DFT results

Within r²SCAN, Ni<sub>5</sub>CuZn<sub>4</sub> in P4/mmm is found to have a bandwidth of hyperbolic dispersion of 0.00 eV and a mean imaginary part of the interband dielectric function from 800 to 2500 nm of 33.
Within r²SCAN, ScNb5Ru6 in P2/m is found to have a mean Bader effective charge Q<sub>B</sub> of Sc of 1.52 e, a mean Bader effective charge Q<sub>B</sub> of Nb of 1.12 e and a mean Bader effective charge Q<sub>B</sub> of Ru of -1.19 e.
Cs<sub>3</sub>RbNa<sub>2</sub>As<sub>2</sub> in P3m1 was studied in r²SCAN+rVV10 shifted to the HSE06 gap, where its refractive index extrapolated to infinite wavelength equals 2.63, its optical permittivity ε<sub>opt</sub> equals 6.89, its refractive index at 589 nm equals 3.25, its static electronic birefringence equals 0.081, its optical birefringence at 589 nm equals 0.124 and its direct optical absorption onset E<sub>onset</sub> at 1 μm⁻¹ equals 1.19 eV.
Within r²SCAN, Ta<sub>2</sub>Nb<sub>2</sub>Mo<sub>3</sub> in R-3m is found to have a mean Bader effective charge Q<sub>B</sub> of Ta of 0.20 e, a mean Bader effective charge Q<sub>B</sub> of Nb of 0.38 e and a mean Bader effective charge Q<sub>B</sub> of Mo of -0.38 e.
BaSrAuSi3 in Fmmm was studied in r²SCAN, where its plasma frequency ω<sub>p</sub> equals 1.59 eV, its square root of the mean-square Fermi velocity equals 4.36 ×10⁵ m/s, its λ × ρ<sub>0</sub> equals 86.4 ×10⁻¹⁶ Ω m², its smallest principal plasma frequency equals 1.23 eV, its plasma frequency along the direction where it is highest equals 1.75 eV and its electrical resistivity times electron mean free path (ρ·λ) for transport along the best axis equals 69.2 ×10⁻¹⁶ Ω m².
Within r²SCAN+rVV10, (NH<sub>4</sub>)<sub>4</sub>Rh(NO<sub>3</sub>)Cl<sub>6</sub> in R32 is found to have an atomic volume of 11 A^3/atom.
Ca<sub>6</sub>CuAg<sub>3</sub> in P2<sub>1</sub>/m was studied in r²SCAN, where its atomic volume equals 30 A^3/atom.
Within r²SCAN, Cs<sub>3</sub>NdCr<sub>3</sub>O<sub>12</sub> in C2/c is found to have a shortest Cr–O distance of 1.61 Å, a shortest Nd–O distance of 2.38 Å and a shortest Cs–O distance of 3.00 Å.
Experimentally, AlAs (F-43m) has a longitudinal speed of sound of 5.7 km/s (approximate, derived from GaAs/AlAs superlattice line frequencies with elastic model, along growth axis, Raman folded acoustic phonons) and a Debye temperature of 416 K (single crystal). Within r²SCAN, NiAs-type aluminum arsenide (remark: metallic, and in good metals electrons carry most of the heat) is found to have a Wiedemann–Franz estimate of κ<sub>e</sub> at T = 300 K of 19 W/(m K), a bulk-to-shear modulus ratio of 2.19, a P-wave velocity V<sub>P</sub> of 5.66 km s⁻¹, a transverse elastic wave velocity v<sub>t</sub> of 3.01 km s⁻¹, a v<sub>m</sub> of 3.37 km s⁻¹, a Debye temperature θ<sub>D</sub> of 382 K and a κ<sub>ph</sub>,min of 0.94 W/(m K).
V2RhGa in I4/mmm was studied in r²SCAN, where its C<sub>11</sub> equals 342 GPa, its C<sub>12</sub> equals 101 GPa, its C<sub>13</sub> equals 161 GPa, its C<sub>33</sub> equals 281 GPa, its C<sub>44</sub> equals 137 GPa and its C<sub>66</sub> equals 55.8 GPa.
Experiment gives EuPd3S4 (cubic, charge-ordered NaPt3O4-derived, Pm-3) a bulk modulus of 103.5 GPa (300 K, synchrotron powder XRD). EuPd<sub>3</sub>S<sub>4</sub> in Pm-3n was studied in r²SCAN, where its compression modulus equals 106 GPa.
As measured, LiInSe2 (Pna21) has a Debye temperature of 265 K (calorimetric, adiabatic microcalorimetry from 2 K). Within r²SCAN+rVV10, LiInSe2 in Pna21 is found to have a bulk-to-shear modulus ratio of 2.45, a P-wave velocity V<sub>P</sub> of 3.49 km s⁻¹, a transverse elastic wave velocity v<sub>t</sub> of 1.79 km s⁻¹, a v<sub>m</sub> of 2.01 km s⁻¹, a Debye temperature θ<sub>D</sub> of 202 K and a κ<sub>ph</sub>,min of 0.45 W/(m K).
SrPtZnGe<sub>2</sub> in I-4m2 was studied in r²SCAN, where its Ge 4p orbital occupancy per atom equals 3.4 and its E<sub>F</sub>-referenced center of mass of the occupied Ge 4p partial DOS equals -3.20 eV.
Within r²SCAN+rVV10, Rb<sub>2</sub>LiTaTe<sub>4</sub> in Fddd is found to have a Rb 4p orbital occupancy per atom of 6.0, a mean energy of the filled rubidium 4p states measured from the valence band edge of -11.36 eV, a Ta 5d orbital occupancy per atom of 3.9, a mean energy of the filled tantalum 5d states measured from the valence band edge of -2.23 eV, a Te 5s orbital occupancy per atom of 1.8 and a mean energy of the filled tellurium 5s states measured from the valence band edge of -10.30 eV.
HgNpVI<sub>6</sub> in P312 was studied in r²SCAN+U+rVV10, where its Np magnetic moment equals 3.28 μB, its V magnetic moment equals 2.63 μB and its I magnetic moment equals -0.06 μB.
Within r²SCAN, SrLaPd2 in P21/m is found to have an imaginary dielectric function ε<sub>2</sub> (interband only) at 0.5 eV of 36, an imaginary dielectric function ε<sub>2</sub> (interband only) at 0.75 eV of 18, an imaginary dielectric function ε<sub>2</sub> (interband only) at 1 eV of 18, an imaginary dielectric function ε<sub>2</sub> (interband only) at 1.25 eV of 17, an imaginary dielectric function ε<sub>2</sub> (interband only) at 1.5 eV of 18 and an imaginary dielectric function ε<sub>2</sub> (interband only) at 2 eV of 13.
Within HSE, Cs3W2NCl10 in I4/mmm is found to have a computed minimum direct band gap of 1.18 eV.
RbMgBe3F9 in P-6c2 was studied in r²SCAN, where its E<sub>hull</sub> equals 0.0 meV/atom, its crystal binding energy relative to isolated atoms equals 5.11 eV atom⁻¹ and its theoretical density equals 2.79 g/cm3.
Within HSE, Ga<sub>2</sub>Si<sub>2</sub>O<sub>7</sub> in C2/m is found to have a computed E<sub>gap</sub> of 5.7 eV.
Lu<sub>2</sub>HgS<sub>4</sub> in Fd-3m was studied in r²SCAN, where its electronic band gap at the r2SCAN level without SOC equals 0.63 eV.
Bi<sub>12</sub>FeO<sub>20</sub> in I222 was studied in r²SCAN+U, where its mean Bi Bader volume equals 19.9 Å^3, its mean Fe Bader volume equals 8.8 Å^3 and its mean O Bader volume equals 14.2 Å^3.
Within r²SCAN shifted to the HSE06 gap, CaGaO2Br in C2/m is found to have a refractive index n for 589 nm light polarised normal to (001) of 1.86, a b-axis refractive index at 589 nm of 1.86 and an index of refraction for a-polarized light (589 nm) of 1.90.
MgPt<sub>6</sub>Al<sub>5</sub> in C2/m was studied in r²SCAN, where its Pt 5d orbital occupancy per atom equals 9.1, its E<sub>F</sub>-referenced center of mass of the occupied Pt 5d partial DOS equals -4.36 eV, its Al 3p orbital occupancy per atom equals 2.3 and its E<sub>F</sub>-referenced center of mass of the occupied Al 3p partial DOS equals -5.08 eV.
C<sub>16</sub>H<sub>12</sub>Mn<sub>3</sub>N<sub>2</sub>O<sub>16</sub> in P-1 was studied in r²SCAN+rVV10, where its hole effective mass at 3° from the c axis equals 19 m₀.